First-principles data

[OFR2] Ga2AuPt3Mg4 [No. 5]: formation enthalpy = -0.69 eV/atom
[LDA] CaGe2Br6 [No. 166]: calculated band-gap energy = 2.06 eV
[r²SCANh+SOC] wurtzite CdTe [P63mc], +3% biaxial strain in the (11-20) plane: calculated band-gap energy = 1.20 eV; vs observed: CdTe (P63mc): band gap = 1.47 eV (film, UV-Vis absorption)
[HSE] CdB2SiO6 [No. 148]: calculated minimum vertical band gap = 6.382 eV, direction-averaged hole mass mh (harmonic mean) = 1.616 m_0, G_Hill = 83.47 GPa, Young's modulus (Voigt–Reuss–Hill average) = 215.8 GPa, elastic modulus C11 = 420.7 GPa, elastic modulus C12 = 129.3 GPa
[MS-PBEl] PdNiLaAs2 [No. 22]: electronic density of states near the Fermi level (within about 0.4 eV) = 0.446 states/eV per atom
[HSE] Pd2CoSc3 [No. 123]: lowest ω_opt(Γ) (< 0 if imaginary) = 90.22 1/cm
[r²SCAN] Co3MgC [Pm-3m], on the lattice of Co3ZnC: electronic density of states near the Fermi level (within about 0.2 eV) = 1.087 states/eV per atom, spin polarization P close to the Fermi level = -72.82 %
[PET-OMat-S (machine-learned potential)] BeCs4Sb2 [No. 166]: lowest ω_opt(Γ) (< 0 if imaginary) = 24.27 1/cm
[mBEEF] MnFe2 [Cmcm], +2.4% biaxial strain in the (100) plane: electronic density of states near the Fermi level (within about 0.2 eV) = 1.240 states/eV per atom
[LDA] TlPt5 [No. 65]: formation enthalpy = -0.01 eV/atom
[r²SCAN] Al2Cu3Ag [No. 156]: a-axis lattice constant = 2.748 angstrom, c = 12.62 angstrom, D_calc = 7.093 g/cm^3, mean nearest-neighbor separation = 2.587 angstrom
[HSE] GaInB2P3Sb [No. 8]: calculated band-gap energy = 0.00 eV
[PET-OMat-S (machine-learned potential)] Zn2HgCd3TeSe5 [No. 8]: formation enthalpy = -0.54 eV/atom
[HSE] Ag2SiSe3 [No. 14], on the lattice of Ag2SiS3: calculated minimum vertical band gap = 1.950 eV
[r²SCAN] Ti2Pt2GeSi [P-4m2], +2.4% biaxial strain in the (001) plane, other dimensions held: strain energy Es = 21.57 meV/atom, average in-plane stress (σxx + σyy)/2 (tensile > 0) = 8.112 GPa
[PET-MAD-S 1.6 (machine-learned potential)] Ag2AlF5 [Immm]: B0 = 74 GPa
[vdW-DF2] Li6PO5I [No. 216]: V/N = 12.0 A^3/atom
[HSE] Zr3N2 [No. 166], at 3 GPa (remark: doubtful: the average over energy may be far from the value at the Fermi level itself, and can even change the other way): electronic density of states near the Fermi level (within about 0.2 eV) = 0.294 states/eV per atom
[rMS-RPBEl] L12 Ru3Nb [No. 221], -0.8% biaxial strain in the (111) plane: V/N = 14.3 A^3/atom
[r²SCAN] CsHO [No. 36], on the lattice of RbHO: calculated band-gap energy = 4.22 eV
[HISS] Pd2Au3Ni3 [No. 21]: calculated band-gap energy = 0.00 eV
[r²SCAN] Zr2Y2GeSi [No. 99]: formation enthalpy = -0.78 eV/atom
[r²SCAN] TiZrBe4 [No. 71], -1% biaxial strain in the (001) plane (remark: without LO-TO splitting): highest phonon wavenumber at q = 0 (without LO–TO splitting) = 634 1/cm
[HSE] Al3ZnY4 [No. 123] (remark: doubtful: it includes the strain energy of another functional's geometry): formation enthalpy = -0.49 eV/atom